* Cu<sub>4</sub>SnPb<sub>7</sub> (space group P-43m): DFT-PBEsol formation energy from the elements 0.16 eV atom⁻¹
* Na<sub>2</sub>Li<sub>2</sub>ZrS<sub>2</sub>O<sub>2</sub> (space group C2/m): DFT-PBEsol formation energy from the elements -1.85 eV atom⁻¹
* Zr<sub>5</sub>GaIn<sub>2</sub> (space group I4/mcm): DFT (r2SCAN) formation energy from the elements -0.45 eV atom⁻¹
* Zr5CN4 (space group Immm): hybrid DFT (HSE06) (remark: doubtful: it includes the strain energy of another functional's geometry) formation energy from the elements -1.71 eV atom⁻¹
* ZrTaSi<sub>2</sub>C<sub>4</sub> (space group P1): optPBE-vdW (remark: doubtful: it includes the strain energy of another functional's geometry) formation energy from the elements -0.08 eV atom⁻¹
* BaSrBiF<sub>2</sub> (space group I4mm): DFT-PBEsol formation energy from the elements -2.72 eV atom⁻¹
* TiPt<sub>2</sub> (space group Immm): DFT (r2SCAN) formation energy from the elements -0.95 eV atom⁻¹
* Zr<sub>5</sub>Ti<sub>4</sub>Ir<sub>4</sub> (space group I4/m): hybrid DFT (HSE06) (remark: doubtful: it includes the strain energy of another functional's geometry) formation energy from the elements -0.76 eV atom⁻¹
* La<sub>2</sub>SnO<sub>5</sub> (space group Pbam): optB86b-vdW (remark: doubtful: it includes the strain energy of another functional's geometry) formation energy from the elements -3.04 eV atom⁻¹
* Cd<sub>5</sub>STe<sub>2</sub>Se<sub>2</sub> (space group Cm): DFT-PBEsol formation energy from the elements -0.38 eV atom⁻¹
* Ag<sub>3</sub>InGa<sub>3</sub> (space group P6<sub>3</sub>/mmc): DFT (r2SCAN) formation energy from the elements 0.08 eV atom⁻¹
* TaSeTe (space group P3m1): r2SCAN+D3(BJ) formation energy from the elements -0.63 eV atom⁻¹
* Ga<sub>8</sub>Se<sub>5</sub>S<sub>3</sub> (space group P3m1): rev-vdW-DF2 formation energy from the elements -0.62 eV atom⁻¹
* Mn<sub>3</sub>Fe<sub>4</sub> (space group R3m): DFT-PBEsol (remark: not the ground state) formation energy from the elements 0.03 eV atom⁻¹
* Zr2Ga (space group P63/mmc): r2SCAN-L (remark: doubtful: it includes the strain energy of another functional's geometry) formation energy from the elements -0.45 eV atom⁻¹; vs experimental value: Zr2Ga (I4/mcm): formation enthalpy = -160.2 kJ/mol (powder, high-temperature direct synthesis calorimetry)
* CuNi<sub>5</sub>Se<sub>8</sub> (space group F-43m): DFT (r2SCAN) formation energy from the elements -0.34 eV atom⁻¹
* Ti<sub>6</sub>AlPb (space group P-3m1): hybrid DFT (HSE06) formation energy from the elements -0.19 eV atom⁻¹
* Ag<sub>6</sub>SiSO<sub>8</sub> (space group I4<sub>1</sub>/amd): AM05 (remark: doubtful: it includes the strain energy of another functional's geometry) formation energy from the elements -0.87 eV atom⁻¹
* KV<sub>2</sub>Br<sub>2</sub>Cl<sub>4</sub> (space group C2): SevenNet-0 (machine-learned potential) formation energy from the elements -1.42 eV atom⁻¹
* In4Ga4N7As (space group Pm): DFT (LDA) (remark: doubtful: it includes the strain energy of another functional's geometry) formation energy from the elements -0.27 eV atom⁻¹
* La<sub>3</sub>NiIn<sub>3</sub>Ge<sub>2</sub> (space group P-62m): MACE-MPA-0 (machine-learned potential) formation energy from the elements -0.65 eV atom⁻¹
* Y2Ir2O7 (space group Fd-3m): DFT (r2SCAN) formation energy from the elements -2.30 eV atom⁻¹
* Pb2SiGe7 (space group Imm2): DFT-PBEsol formation energy from the elements 0.16 eV atom⁻¹
* Nb<sub>6</sub>FeAs<sub>2</sub> (space group P-62m): r2SCAN+rVV10 formation energy from the elements -0.40 eV atom⁻¹
* ZrTa<sub>7</sub>C<sub>4</sub> (space group P3m1): r2SCAN+SOC (remark: doubtful: it includes the strain energy of another functional's geometry) formation energy from the elements -0.73 eV atom⁻¹
* Ge<sub>5</sub>Se<sub>6</sub> (space group C2/m): rVV10 (remark: doubtful: it includes the strain energy of another functional's geometry) formation energy from the elements -0.16 eV atom⁻¹
* HfZrSi4 (space group P-1): WC (remark: doubtful: it includes the strain energy of another functional's geometry) formation energy from the elements -0.68 eV atom⁻¹
* orthorhombic cadmium stannate: DFT (r2SCAN) formation energy from the elements -1.55 eV atom⁻¹
* TiHfNbC<sub>3</sub> (space group I4mm): DFT-PBEsol formation energy from the elements -0.85 eV atom⁻¹
* Cd2HgTe3 (space group Pmn21): GAM (remark: doubtful: it includes the strain energy of another functional's geometry) formation energy from the elements -0.24 eV atom⁻¹
* Rb3KZn2Sn2 (space group Pm): DFT-PBEsol formation energy from the elements -0.15 eV atom⁻¹
* SiSbSe<sub>3</sub> (space group R-3): HSE06+D3(BJ) formation energy from the elements -0.36 eV atom⁻¹